Calculated properties

| crystal | space group | case | theory | result | lab value |
|---|---|---|---|---|---|
| cubic PtLi₂As | No. 216 | - | DFT-r2SCAN | volumetric mass density 8.62 g/cc; atomisation energy per atom 3.63 eV atom⁻¹; density of states at the Fermi energy 0.328 per eV per atom | - |
| rhombohedral Lu₃O₄Cl | No. 166 | - | DFT-r2SCAN | calculated E_gap 4.0 eV | - |
| tetragonal Pt₂LuO₄ | No. 88 | - | DFT-r2SCAN | compression modulus 192 GPa | - |
| trigonal Cs₅H₂₃ | No. 143 | - | DFT-HSE06 | calculated Eg (direct) 3.43 eV | - |
| rhombohedral LiSbO₃ | No. 148 | - | DFT-PBE | magnetic moment per atom 0.0 μ_B/atom | - |
| cubic BiK₂TeO₆ | No. 225 | - | DFT-r2SCAN | cell volume per atom 14 A^3/atom | - |
| LaNiSi3 | I4mm | - | DFT-r2SCAN | magnetic moment per atom 0.0 μ_B/atom | - |
| tetragonal Zn₂Au₄Ho | No. 139 | - | vdW-DF3-opt2 | formation energy from the elements -0.5 eV atom⁻¹ | - |
| trigonal AlSrSiH | No. 156 | - | DFT-HSE06 | calculated E_gap 1.1 eV | band gap = 0.63 eV (powder, optical absorption) |
| monoclinic PtTl₂I₆ | No. 14 | - | DFT-PBE | volumetric mass density 6.28 g/cc; formation energy with respect to competing phases -18 meV per atom; atomisation energy per atom 2.33 eV atom⁻¹ | - |
| VIr3 | P63/mmc | - | DFT-PBE | compression modulus 323 GPa | - |
| tetragonal AlNiSi | No. 129 | spin polarisation off | DFT-r2SCAN | formation energy from the elements -0.5 eV atom⁻¹ | - |
| LuB12 | Fm-3m | - | DFT-PBE | volumetric mass density 4.89 g/cc; formation energy with respect to competing phases -33 meV per atom; atomisation energy per atom 6.33 eV atom⁻¹; density of states at the Fermi energy 0.08 per eV per atom | density = 4.87 g/cm³ (cubic, theoretical density from lattice) |
| orthorhombic ordered Cs₀.₂Li₀.₈Cl | No. 38 | - | DFT-PBE | magnetic moment per atom 0.0 μ_B/atom | - |
| triclinic TaSn₂O₂F₅ | No. 2 | spin polarisation off | r²SCAN+rVV10 | formation energy from the elements -2.7 eV atom⁻¹ | - |
| rhombohedral Cr₄K₃O₈ | No. 166 | - | DFT-PBE | cell volume per atom 13 A^3/atom | - |
| orthorhombic CrSbO₄ | No. 65 | - | r²SCAN+U | compression modulus 222 GPa | - |
| CsK(ClO4)2 | Pm | - | DFT-HSE06 | cell volume per atom 18 A^3/atom | - |
| antifluorite Mg₂C | - | - | r²SCAN+rVV10 | cell volume per atom 13 A^3/atom | - |
| tetragonal CrCu₂O₅ | No. 88 | - | r²SCAN+U | volumetric mass density 4.72 g/cc | - |
| tetragonal Cu₃K₂Te₃ | No. 129 | - | DFT-r2SCAN | calculated E_gap 0.0 eV | - |
| monoclinic LiRb₇C₄₈Cl₈ | No. 6 | - | r²SCAN+rVV10 | compression modulus 85 GPa | - |
| triclinic Na₇K₅O₆ | No. 1 | - | DFT-r2SCAN | volumetric mass density 2.37 g/cc; formation energy with respect to competing phases 47 meV per atom; atomisation energy per atom 2.83 eV atom⁻¹ | - |
| cubic Ru₃Sm | No. 221 | - | DFT-PBE | rigidity modulus 52.5 GPa; Young's modulus 143 GPa | - |
| monoclinic TlAsO₂ | No. 9 | - | r²SCAN+rVV10 | formation energy from the elements -1.2 eV atom⁻¹ | - |
| hexagonal MoHgTe | No. 194 | - | r²SCAN+rVV10 | cell volume per atom 27 A^3/atom | - |
| tetragonal OsCs₂Cl₄F₂ | No. 139 | - | r²SCAN+rVV10 | formation energy from the elements -1.9 eV atom⁻¹ | - |
| Hg2FeWO6 | P-1 | - | r²SCAN+U | cell volume per atom 17 A^3/atom | - |
| cubic CoSeS | No. 198 | - | PBEsol+DMFT at 600 K with a fixed double counting | magnetic-ion character at the poorer band edge in DMFT, set to 0 if gapless or if a wide band determines the gap 0.0 %; average long-lived magnetic moment of the Co atoms from DMFT 0.8 Bohr magnetons | - |
| cubic SnCs₂GeI₆ | No. 225 | - | DFT-r2SCAN | volumetric mass density 4.51 g/cc; formation energy with respect to competing phases 14 meV per atom; atomisation energy per atom 2.59 eV atom⁻¹ | - |
| rhombohedral KBaYB₂O₆ | No. 160 | - | DFT-r2SCAN | cell volume per atom 14 A^3/atom | - |
| orthorhombic Cr₃Co₂O₁₂ | No. 21 | - | r²SCAN+U | max. atomic moment 2.94 Bohr magnetons; μ_0M_s 0.00 T; energy gain of the FM state over the most stable alternative spin configuration -16 meV per magnetic atom | - |